Simulation summary

Task: estimate the DFT-r2SCAN result for Sn2Au3Mg8(010) surface (space group Cmmm, No. 65) (6.8-Å-thick slab).
Answer: electronic DOS in a window of about ±0.2 eV centered on the Fermi energy 0.389 states/eV per atom

Q: What does DFT-PBEsol give for PtNi3 (space group P63/mmc, No. 194)?
A: The bulk modulus B0 is 241 GPa.

Q: What does DFT (LDA) give for Cu4As(110) surface (space group I4/m, No. 87) (12.3-Å-thick slab)?
A: The calculated E_gap is 0.00 eV.

Task: estimate the MACE-MPA-0 (machine-learned potential) result for a neutral Hf vacancy (next to 12 Fe, 3 Ga and 1 Hf) in Hf3Fe8Ga (space group Cm) (36-atom cell, from the pure elements).
Answer: formation enthalpy 3.68 eV

Q: What does DFT-PBEsol give for CuHf3(110) surface (space group P4/mmm, No. 123) (4.4-Å-thick slab)?
A: The specific surface energy is 1.83 J m-2.

Q: What does rev-vdW-DF2 give for a freestanding sheet of ZrSe2 (space group P-6m2, No. 187) (thickness of 3 layers) (remark: doubtful)?
A: The vacuum work function is 5.81 eV.
Experiment gives ZrSe2 (P-3m1) a work function of 5.22 eV (single crystal, (001) face, photoemission).

Q: What does rVV10 give for ordered Sn0.5Ge0.5Se (space group P21/m, No. 11)?
A: The average volume per atom is 27.0 A^3/atom.

Q: What does DFT-PBEsol give for NiCo4Fe5(110) surface (space group P4/m, No. 83) (8.8-Å-thick slab)?
A: The specific surface energy is 2.96 J m-2.